Simulation summary

PET-OMat-S (machine-learned potential) gives Au3PdCu4Sn4 (Amm2) (-1.5% uniaxial strain along [100]) a cell volume per atom of 18 Å^3/atom.

PET-OMAD-S (machine-learned potential) predicts that TaNbC (P3m1) (+3% uniaxial strain along [0001]) has an E_strain of 10.93 meV atom⁻¹ and a uniaxial stress (tension positive) of 8.424 GPa.

GGA-PBEsol gives α′-Ag3In (Pm-3m) (+1.5% biaxial strain in the (110) plane) a volumetric mass density of 10.10 g cm⁻³, a mean distance to the closest neighbouring atom of 2.890 Å, a shortest Ag nearest-neighbour distance of 2.890 Å, a longest Ag bond length in the first coordination shell of 2.970 Å and a strain perpendicular to the (110) plane of -1.245 %.

r²SCAN gives the zirconium silicide ZrSi (F-43m) (12 GPa) a N(E) within ~0.2 eV of E_F of 0.535 states/eV per atom.

LDA gives SnGe7Se8 (Cm) (+2.4% biaxial strain in the (001) plane, other dimensions held) (remark: doubtful) an electron band mass of 0.21 m₀.

PBE+D3(BJ) predicts that S (R-3m) has a N(E) within ~0.2 eV of E_F of 0.441 states/eV per atom, an average v_F of 14.96 10⁵ m/s and a relative total energy (Pm-3m phase taken as zero) of -3.29 meV atom⁻¹.

GGA-PBE gives Ca2ZnN2 (I4/mmm) (+2.4% biaxial strain in the (001) plane, other dimensions held) a calculated electronic band gap of 0.9 eV. When unstrained Ca2ZnN2 (crystalline Ca2ZnN2, I4/mmm) is measured, the band gap is 1.6 eV (powder).

GGA-PBE predicts that intermetallic TiCo2Al2 (I4/mmm) (ε_biax = +1% in the (001) plane) has a net magnetic moment μ of 0.5 Bohr magnetons per atom.